Computed values

Compound & Space group & Case & Theory & Remark & Result & expt. \\
\hline
YHg intermetallic & Pm-3m & constrained to the CaHg lattice & PBE & - & average nearest-neighbour interatomic distance 3.293 Å; mean distance d$_{avg}$ of the 8 nearest atoms from the Y site 3.293 Å & - \\
Ti$_{2}$Fe$_{3}$Ga intermetallic & P6$_{3}$/mmc & constrained to the Zr$_{2}$Fe$_{3}$Ga lattice & PBE & doubtful & magnetization M 0.58 μB per atom & - \\
phenacite-type Ge$_{3}$N$_{4}$ & - & [1-100] axis strained uniaxially by -0.75% & HSE06@PBE & - & theoretical minimum vertical band gap 3.668 eV & - \\
PbSrTi$_{2}$O$_{6}$ (lead strontium titanium oxide) & P4mm & [110] axis strained uniaxially by -1.5% & WC & - & total energy per atom referenced to zero strain 2.303 meV/atom; σ$_{uniaxial}$ (tensile > 0) -4.024 GPa & - \\
Ir$_{2}$Si (iridium silicide) & P6$_{3}$/mmc & at a pressure of 10 GPa & r²SCAN & without LO-TO splitting & highest Γ-point phonon frequency 382 cm⁻¹ & - \\
ZrGe$_{2}$SiSe$_{8}$ & C2/m & - & PBEsol & - & theoretical bandgap 0.00 eV & - \\
hexagonal BaTiO3 & P63/mmc & - & PBE & - & V/N 13.6 Å3/atom & volume = 13.21 Å³/atom (296 K, diffraction) \\
InGaAl3P5 & Imm2 & - & GFN1-xTB (tight binding) & - & wavenumber of the lowest-lying optical phonon at the Brillouin zone centre (negative if imaginary) 57.95 cm⁻¹ & - \\
NaAg$_{3}$Li$_{4}$S$_{4}$ (sodium silver lithium sulfide) & P-43m & biaxially strained by -1% in the (001) plane & CHGNet 0.3.0 (machine-learned potential) & - & V/N 18.5 Å3/atom & - \\
HfSiO$_{4}$ & F-43m & biaxially strained by -2.4% in the (001) plane & PBE & - & theoretical minimum vertical band gap 4.721 eV & - \\
double perovskite LiLa$_{2}$RuO$_{6}$ & - & biaxially strained by -1.5% in the (010) plane & vdW-DF2 & - & effective mass of electrons 1.54 m_0 & - \\
MgGeO2 & Cm & at 2 GPa & HSE06@PBE & - & theoretical bandgap 2.04 eV & - \\